{"formula": "Bi2FeO6Ru", "sg": "R3, rhombohedral", "case": "+2.4% equibiaxial strain in (0001)", "xc": "r2SCAN", "remark": "not the ground state", "density of states within about 0.2 eV of the Fermi level [states/eV per atom]": 0.636, "spin polarisation near the Fermi level [%]": 0.10, "largest spin moment on one atom [μB]": 3.740}
{"formula": "InGa3N4", "sg": "Cm", "case": "-0.5% biaxial strain in the (100) plane", "measured": "InGa3N4 (alloy, P63mc): band gap 2.55 eV (film, 105 nm, 295 K, optical transmission)", "xc": "HSE06@PBE", "calculated band gap [eV]": 1.96}